Within DFT-r2SCAN, LaNbO4 (P-4m2) (remark: doubtful) is found to have a directional harmonic mean hole mass ⟨1/mh*⟩⁻¹ of 5.278 mₑ. Within DFT-r2SCAN, PbPt2YP (P4/nmm, #129) is found to have a formation energy per atom of -0.72 eV/atom. W2Se3Te (P3m1) (-0.5% biaxial strain in the (0001) plane) was studied in GW (G0W0 from PBE), where its calculated direct gap Eg,dir equals 1.587 eV. Within rSCAN, Rb2CO3 (P63/mcm) is found to have a volume per atom of 17.1 A^3/atom. Experimentally, Rb2CO3 (P21/c) has a volume of 17.97 Å³/atom (diffraction). Within WC, cubic Laves phase Al2Lu (remark: without LO-TO splitting) is found to have a highest phonon wavenumber at q = 0 (without LO–TO splitting) of 446 cm-1. Within DFT-PBE, zinc metagermanate (ZnGeO3) (Cm, #8) is found to have an electronic density of states at the Fermi level N(EF) of 0.024 states/eV per atom. MoTiS4 (P-6m2, #187) (-0.5% [1-100] uniaxial strain) was studied in GFN1-xTB (tight binding) (remark: doubtful: it relaxed to a cell whose proportions differ from the given one's by over 8%), where its calculated direct gap Eg,dir equals 0.425 eV. Within HSE06@PBE, SnCdNa2Se4 (I-42m, #121) (lattice parameters set to Na2CdSnTe4 values) is found to have a calculated band gap of 1.98 eV. Within PET-OMat-S (machine-learned potential), NbHfN2 (P-6m2, #187) (under biaxial strain of +1.5% in the (0001) plane, other dimensions fixed) is found to have an energy difference ΔE with respect to the unstrained lattice of 10.37 meV/atom and an average in-plane normal stress (+ tensile, − compressive) of 9.489 GPa. Within DFT-PBE, BaAl2HfO6 (Imm2) is found to have a unit-cell edge length a of 5.537 Å, a b of 7.596 Å, a cell length c of 5.356 Å, a mass density of 6.867 g cm⁻³ and a mean NN distance of 2.002 Å. Zr2Ca2Se3Te3 (Amm2, #38) was studied in rev-vdW-DF2, where its formation energy per atom equals -1.14 eV/atom. Within GFN1-xTB (tight binding), Ga2InN3 (R3, #146) ((0001) in-plane biaxial strain of -1.2%) is found to have a volume per atom of 14.0 A^3/atom.